Computed values

Compound  Symmetry  Case  Functional  Remark  Result  measured
LiSrLaTi3O9  P3m1, no. 156  -  LDA  -  computed lowest direct band-gap energy E_dir 2.275 eV  -
molybdenum phosphide  Fm-3m, no. 225  -  MACE-MPA-0 (machine-learned potential)  -  atomic volume 14.8 A^3/atom  MoP (P-6m2): volume = 14.35 Å³/atom (diffraction)
PtSi  Pnma  on the lattice of NiSi  PBEsol  -  D(E) averaged from about 0.2 eV below to about 0.2 eV above E_F 0.187 states/eV per atom  -
LuBiAl2O6  Fm-3m  at 6 GPa  PBE  -  atomic volume 10.2 A^3/atom  -
ordered In0.75Ga0.25P  P3m1, no. 156  under uniaxial strain of +1% in the [1-100] direction  HSE06@PBE  -  computed lowest direct band-gap energy E_dir 1.044 eV  In0.75Ga0.25P (P63mc): band gap = 1.6 eV (nanostructure, 10 K, photoluminescence assigned to band-to-band emission)
IrCuAl6  P-6m2, no. 187  at p = 5 GPa  PBEsol  -  atomic volume 14.7 A^3/atom  -
InAlAsBi  Pmm2, no. 25  -  r²SCAN  -  atomic volume 30.2 A^3/atom  -
MnPtGe  P6_3/mmc, no. 194  AFM, alternating (0001) planes  PBE  -  unit-cell edge length a 4.338 Å; lattice constant c 5.683 Å; density ρ 11.57 g/cm³; average nearest-neighbour interatomic distance 2.617 Å  -
YZrCl2  -  sheet, +2.4% biaxial strain in its plane  PBE  -  D(E) averaged from about 0.2 eV below to about 0.2 eV above E_F 0.902 states/eV per atom; energy relative to the unstrained structure 9.816 meV per atom; average in-plane stress σ_2D (+ tensile, − compressive) 2.277 N/m  -
Zr4CrN5  I4/m, no. 87  -  PBEsol  -  D(E) averaged from about 0.2 eV below to about 0.2 eV above E_F 0.415 states/eV per atom; spin polarisation near the Fermi level 21.24 %; maximum local spin moment 2.608 μB  -
ZrRu3C  Pm-3m, no. 221  -  PET-OMAD-S (machine-learned potential)  -  atomic volume 13.3 A^3/atom  -
ReSSe  -  2D sheet  PBEsol  -  average nearest-neighbour interatomic distance 2.433 Å; vertical distance between the top and bottom atoms 3.438 Å; unit-cell edge length a 3.074 Å; mean Re-site bond distance (CN = 6) 2.474 Å  -
sodium thioarsenate  I-43m, no. 217  -  HSE06@PBE  -  computed VBM–CBM gap 2.54 eV  -
K3NaW2O6  P-3, no. 147  -  PBE  doubtful: it includes the strain energy of another functional's geometry  enthalpy of formation -1.84 eV per atom  -
Zr4HgGeC2  P-6m2, no. 187  -  PW91  -  computed VBM–CBM gap 0.00 eV  -
fcc nickel  -  -  LDA  -  elastic stiffness coefficient c12 213.8 GPa; elastic stiffness coefficient c44 157.0 GPa; maximum local spin moment 0.618 μB; VRH Poisson's ratio 0.310; v_L (polycrystal) 6.518 km/s; aggregate shear-wave velocity V_S 3.421 km/s  C12 = 150 GPa (rounded values), C44 = 124.7 GPa (fcc), ordered moment = 0.62 μB (for Ni, neutron scattering), Poisson's ratio = 0.31 (293 K), longitudinal speed of sound = 5.79 km/s (polycrystal), transverse speed of sound = 3.105 km/s (fcc, polycrystal)
magnesium selenide  P6_3mc, no. 186  +3.6% shear deformation between [11-20] and [1-100]  LDA  -  harmonic mean of the directional hole effective masses 0.702 m_e  -
B20 CoGe  P213  at 20 GPa  PBE  without LO-TO splitting  top zone-centre optical mode 331 1/cm  -
alpha-tantalum  -  +2% (001) biaxial strain  r²SCAN  -  D(E) averaged from about 0.2 eV below to about 0.2 eV above E_F 1.314 states/eV per atom; Fermi velocity averaged over the Fermi surface 5.846 10⁵ m/s  -
CuZr  Cm, no. 8  -  PW91  -  D(E) averaged from about 0.2 eV below to about 0.2 eV above E_F 1.023 states/eV per atom  -
GaAl3O6  R3  -1.2% biaxial strain in the (0001) plane  r²SCAN  -  effective mass of electrons 0.40 m_e  -
AlAsS2Se2  P-4, no. 81  under uniaxial strain of +1% in the [110] direction  PBE+D3(BJ)  doubtful: the differences between the cells may be largely numerical noise or rounding  harmonic mean of the directional hole effective masses 0.650 m_e  -
Gd10RhCd3  P6_3/mmc, no. 194  -  PBE+U  -  unit-cell edge length a 9.779 Å; lattice constant c 9.962 Å  -
alpha-cobalt  -  -  PBE  -  bulk modulus B 215 GPa  bulk modulus = 190 GPa (hcp, polycrystal)
beta-silicon nitride  P6_3/m, no. 176  -1.6% (0001) biaxial strain  MACE-MPA-0 (machine-learned potential)  -  atomic volume 10.3 A^3/atom  unstrained Si3N4 (P63/m): volume = 10.39 Å³/atom (200 K, diffraction)
KMgNiF6  Imma  -  PBE+U  -  magnetic moment per atom 0.00 Bohr magnetons per atom  -
ordered WSe1.5Te0.5  P-3m1, no. 164  P-3m1 ordered phase, 6% dissimilar pairs  PET-OMAD-S+D3(BJ) (machine-learned potential)  -  relative energy vs. the P3m1 ordering with 6% heteroatomic pairs 3.779 meV per atom  -
ordered Sn0.2Si0.8C  P3m1, no. 156  at p = 6 GPa  PBE  -  atomic volume 11.3 A^3/atom  -
CsKAgTlCl6  P4/nmm, no. 129  -  r²SCAN  -  computed VBM–CBM gap 0.00 eV  -
Ge6O  P-31m, no. 162  -  PBEsol  -  unit-cell edge length a 5.433 Å; lattice constant c 4.654 Å; density ρ 6.307 g/cm³; average nearest-neighbour interatomic distance 2.304 Å; shortest Ge nearest-neighbour distance 2.304 Å; first-shell Ge bond distance (max.) 2.304 Å  -
cadmium metasilicate  Pmn2_1, no. 31  lattice parameters set to ZnSiO3 values  PBE  -  computed VBM–CBM gap 1.63 eV  unstrained CdSiO3 (P21/c): band gap = 5.1 eV (powder, 10 K, synchrotron UV-VUV luminescence excitation edge)
rhombohedral indium oxide  -  +1% (0001) biaxial strain  PBEsol  -  atomic volume 12.8 A^3/atom  unstrained In2O3 (R-3c): volume = 12.61 Å³/atom (diffraction)